r2SCAN+rVV10 run on Cr5Si3 [I4/mcm] finished: E_f = -0.21 eV atom⁻¹ [experiment: formation enthalpy -270 kJ/mol]
MS2 run on orthorhombic lithium perchlorate (LiClO4) [Pnma, #62] finished: E_f = -0.52 eV atom⁻¹ [experiment: formation enthalpy -380.7 kJ/mol (298 K)]
r2SCAN meta-GGA run on tetragonal EuLi2GeS4 [I-42m, #121] finished: lattice constant a = 6.539 Å, unit cell dimension c = 7.691 Å [experiment: a = 6.545, c = 7.696 Å]
BEEF-vdW run on spinel CdCr2O4 [Fd-3m] finished: lattice constant a = 8.728 Å [experiment: a = 8.567 Å (spinel)]
AM05 run on monoclinic cesium cadmium indium telluride (CsCdInTe3) [C2/c, #15] finished: E_f = -0.62 eV atom⁻¹
r2SCAN meta-GGA run on brucite MDH finished: E_f = -1.88 eV atom⁻¹ [experiment: formation enthalpy -924.2 kJ/mol, or -1.916 eV/atom (298 K, crystalline)]
LAK run on cubic Co2MnSn intermetallic [Fm-3m, #225] finished: E_f = 0.03 eV atom⁻¹ [experiment: formation enthalpy -62.5 kJ/mol, or -0.162 eV per atom (give or take 0.029, at 298 K, by direct synthesis calorimetry)]
PBE+U run on wolframite-type magnesium wolframate [P2/c, #13] finished: single-crystal elastic constant C33 = 270 GPa, single-crystal elastic constant C44 = 70.1 GPa, single-crystal elastic constant C66 = 40.1 GPa